According to PBE+MBD-FI, BiCl3 in Pnma (scheme: MBD-FI, parts: molecules) has an atomic volume (PBE+MBD-FI) of 28.16 A^3/atom. Experiment gives BiCl3 (Pna21) a volume of 27.58 Å³/atom (diffraction).